Calculated properties

PbTiO₂Te [P4mm]
functional: DFT-PBEsol
K0: 96 GPa

vanadium diboride [P6/mmm], fixed TaB₂ cell
functional: DFT-PBE
K0: 139 GPa
experimental value: VB2 (P6/mmm): bulk modulus = 262 GPa (high-pressure X-ray diffraction)

NaCl-type tin(II) selenide
functional: DFT (LDA)
K0: 60 GPa
experimental value: SnSe (alpha-SnSe, GeS type, orthorhombic Pnma): bulk modulus = 31.1 GPa (synchrotron powder XRD in DAC)

cubic vanadium(IV) carbide
functional: DFT-PBE
K0: 312 GPa

B3PAsSb [P3m1]
functional: MACE-MPA-0 (machine-learned potential)
K0: 145 GPa

Ti2IrCu [P21/m]
functional: PET-OMat-S (machine-learned potential)
K0: 140 GPa

Pt [Fm-3m]
functional: LAK
K0: 209 GPa
experimental value: bulk modulus = 278.3 GPa (fcc)

Cd6SSe2Te3 [Cm]
functional: Stillinger-Weber (force field)
K0: 48 GPa

LuGaGe [Imma]
functional: MACE-MPA-0 (machine-learned potential)
K0: 64 GPa

Al₆NP₂As₃ [P3m1]
functional: MACE-MPA-0 (machine-learned potential)
K0: 85 GPa

PdCuIr₄ [P4/mmm]
functional: MACE-MPA-0 (machine-learned potential)
K0: 200 GPa

zinc telluride [P6₄22]
functional: SevenNet-0 (machine-learned potential)
K0: 47 GPa
experimental value: ZnTe (F-43m): bulk modulus = 50 GPa

MgZn₅S₆ [R3]
functional: MACE-MPA-0 (machine-learned potential)
K0: 66 GPa

SiGe₃S₈ [C2]
functional: SevenNet-l3i5 (machine-learned potential)
K0: 18 GPa

cadmium monoxide [F4̄3m]
functional: DFT (r2SCAN)
K0: 106 GPa
experimental value: CdO (Fm-3m): bulk modulus = 147 GPa (powder, high-pressure X-ray diffraction)

Mo₃CrS₄Se₄ [P3m1]
functional: rVV10
K0: 53 GPa

half-Heusler LuNiBi [F4̄3m]
functional: DFT-PBEsol
K0: 95 GPa

aluminium antimonide
functional: DFT (r2SCAN)
K0: 56 GPa
experimental value: bulk modulus = 57.3 GPa (4-coordinated)

zinc-blende BP [F-43m]
functional: AM05
K0: 158 GPa
experimental value: bulk modulus = 169 GPa

Sn₄SeSTe₂ [P4/mmm]
functional: PET-OMat-S (machine-learned potential)
K0: 50 GPa

BiSb₃Se₂Te₄ [R3m]
functional: PET-OMat-S+D3(BJ) (machine-learned potential)
K0: 34 GPa

aluminium nitride
functional: PET-MAD-S 1.6 (machine-learned potential)
K0: 193 GPa
experimental value: bulk modulus = 201 GPa (ceramic, hot pressed, 1% porosity)

TiNb₂N₃ [P3̄m1]
functional: MACE-MPA-0 (machine-learned potential)
K0: 299 GPa

Ce2TiO6 [P-3m1]
functional: MACE-MPA-0+D3(BJ) (machine-learned potential)
K0: 199 GPa

CdSnS₂ [R3m]
functional: DFT (LDA)
K0: 32 GPa

β-trisilicon tetranitride
functional: non-SCC DFTB (tight binding)
K0: 315 GPa
experimental value: bulk modulus = 225 GPa (β, ceramic, sintered with 2 wt% Al2O3 and 6 wt% Y2O3, over 99.5% dense)

Sn₅Ge₃ [P4̄3m]
functional: DFT-PBE
K0: 43 GPa

indium mononitride
functional: DFT-PBE
K0: 122 GPa
experimental value: bulk modulus = 125.5 GPa (wurtzite, X-ray diffraction)

Al₃PAs₂ [I4̄m2]
functional: PET-OMat-S (machine-learned potential)
K0: 72 GPa

HfPtS₄ [P2/m]
functional: PBE+D3(BJ)
K0: 41 GPa

Mg₅Se₂Te₃ [C2/m]
functional: PET-OMAD-S (machine-learned potential)
K0: 54 GPa

zincblende SiGe
functional: DFT (LDA)
K0: 86 GPa